Computed values

- rutile GeO2 (P42/mnm): r2SCAN+rVV10 mean atomic volume 9.2 Å^3/atom [experiment: volume = 9.23 Å³/atom (diffraction)]
- FeCo2Sn3 (Pmma): r²SCAN elongation of the Wulff polyhedron 1.02, Wulff shape flatness 1.12, area-weighted mean surface energy from the Wulff construction 1.06 J m⁻², E_form (5 nm NP) 0.215 eV atom⁻¹, Wulff crystal sphericity 0.94
- HfSeI (P42/mmc): r²SCAN bulk modulus B0 43 GPa
- Sc3SnO (Pm-3m): r2SCAN+rVV10 lowest energy change on exchanging the positions of two dissimilar atoms 2.92 eV